Computed values

optB86b-vdW run on D019 GaFe3 (#194), (10-10)-plane biaxial strain: +1.6% finished: density of states within about 0.2 eV of the Fermi level = 0.750 states/eV per atom, spin polarisation near the Fermi level = -3.64 %, largest spin moment on one atom = 2.200 μB [experiment: unstrained GaFe3 (Fm-3m): ordered moment = 1.5 μB (for Fe, 298 K, site A)]
PET-MAD-S 1.6 (machine-learned potential) run on cubic AgPt4La (#216) finished: volume = 18.7 Å³ per atom
HSE run on cubic PtZrGe (#216), P = 6 GPa finished: volume = 18.8 Å³ per atom [experiment: PtZrGe (Pnma) at ambient pressure: volume = 16.91 Å³/atom (295 K, diffraction)]
HSE run on orthorhombic Au2KPSe4 (#23), P = 6 GPa finished: lowest optical phonon at the zone centre (negative if imaginary) = -31.78 cm⁻¹
r²SCAN+rVV10 run on 1T-CrTe2 finished: density of states within about 0.2 eV of the Fermi level = 0.435 states/eV per atom, mean Fermi velocity = 6.201 10⁵ m/s, spin polarisation near the Fermi level = 28.82 %, largest spin moment on one atom = 3.105 μB
BEEF-vdW run on orthorhombic Rh2ScSi2 (#69) finished: density of states within about 0.4 eV of the Fermi level = 0.461 states/eV per atom
HSE run on orthorhombic Hf4ON (#65) (remark: doubtful: it includes the strain energy of another functional's geometry) finished: formation energy = -1.49 eV per atom
HISS+SOC run on monoclinic AlNO4 (#4) finished: calculated smallest direct gap = 9.238 eV